Simulation summary

DFT-HSE06 run on Ca2Bi in I4/mmm finished: calculated E_gap = 0.5 eV
DFT-r2SCAN run on Lu2MgGa2 in P4/mbm finished: volume = 22 Å³ per atom
r2SCAN0 run on LiYF4 in P3 finished: magnetization M = 0.0 μB/atom
DFT-PBE run on KBCl4 in Cmc2_1 finished: crystallographic density Dx = 1.70 g/cm^3, formation energy with respect to competing phases = 4 meV/atom, cohesive energy of the solid = 3.51 eV/atom
DFT-r2SCAN run on Ba2Ti2Nb3O9 in P4/mmm finished: ΔHf = -3.0 eV/atom
r2SCAN with spin-orbit coupling run on Cs3NaPb4 in Cmcm finished: VBM spin splitting (r2SCAN) = 0.000 meV, Rashba parameter at the VBM (r2SCAN) = 0.00 eV Å, r²SCAN spin-splitting energy ΔE at the CBM = 0.000 meV, αR (CBM, r2SCAN) = 0.00 eV Å, valley splitting at the valence band maximum (r2SCAN) = 0.000 meV
DFT-PBE run on KMn2Cl6 in P-31m finished: ΔHf = -1.3 eV/atom
r2SCAN+U run on orthorhombic TbMnO3 finished: volume = 11 Å³ per atom [lab value: volume 11.43 Å³/atom (diffraction)]
r2SCAN+rVV10 run on Li5BiS4 in Aem2 finished: crystallographic density Dx = 3.37 g/cm^3, formation energy with respect to competing phases = 31 meV/atom, cohesive energy of the solid = 3.52 eV/atom
DFT-r2SCAN run on BaCdBiAs in I4/mmm finished: crystallographic density Dx = 7.20 g/cm^3, cohesive energy of the solid = 2.84 eV/atom, total density of states (TDOS) at EF = 0.091 per eV per atom
DFT-r2SCAN run on V4MoGaC4 in P-6m2, non-spin-polarized finished: ΔHf = -0.5 eV/atom
DFT-HSE06 run on CsMg4P3 in P4/mmm finished: calculated E_gap = 2.0 eV
DFT-r2SCAN run on Li2YScO4 in Pmc2_1 finished: magnetization M = 0.0 μB/atom
DFT-HSE06 run on Cs4ZnAs2 in R-3m finished: calculated E_gap = 1.3 eV
DFT-r2SCAN run on CoNi in R-3m finished: smallest principal plasma frequency = 6.76 eV, largest principal value of the plasma frequency tensor = 7.89 eV, root-mean-square Fermi speed ⟨v_F²⟩^(1/2) = 4.80 10⁵ m/s, ρλ figure of merit = 5.1 10⁻¹⁶ Ω m², ρλ along the best axis = 4.4 10⁻¹⁶ Ω m², resistivity × electron MFP, worst axis = 7.4 10⁻¹⁶ Ω m²
DFT-r2SCAN run on LiHfCo2H6 in Fm-3m finished: volume = 7 Å³ per atom
HSE06 with spin-orbit coupling run on LiAuS in Cmcm finished: calculated E_gap = 2.4 eV
DFT-r2SCAN run on WIrB4 in Pmma finished: crystallographic density Dx = 12.48 g/cm^3, formation energy with respect to competing phases = 6 meV/atom, cohesive energy of the solid = 6.93 eV/atom, total density of states (TDOS) at EF = 0.24 per eV per atom
r2SCAN+rVV10 run on Cs2HfAl2As4 in P4_2/mcm finished: crystallographic density Dx = 4.95 g/cm^3, formation energy with respect to competing phases = 53 meV/atom, cohesive energy of the solid = 3.86 eV/atom
r2SCAN+U run on Mg5Cr2O7 in P3m1 finished: maximum local magnetic moment = 2.75 Bohr magnetons, magnetization = 0.00 T, unsigned degree of spin polarisation at EF = 0.0 %, E(lowest non-FM order) − E(FM) = -182 meV per magnetic atom
r2SCAN+rVV10 run on Cu2GaAlSe4 in I-4 finished: crystallographic density Dx = 5.23 g/cm^3, formation energy with respect to competing phases = 0 meV/atom, cohesive energy of the solid = 3.88 eV/atom
PBEsol+DMFT at 600 K with a fixed double counting run on CoHfGeTe2 in P4/nmm, double counting: fixed, kelvin: 600 finished: DMFT magnetic-ion character of the band-edge states (lesser of the two edge values, 0 if there is no gap or a broad band defines it) = 0.0 %
DFT-r2SCAN run on Cs3VO4 in I-43m finished: calculated E_gap = 4.4 eV
r2SCAN+U run on La2NiPtO6 in P2_1/c finished: ΔHf = -2.5 eV/atom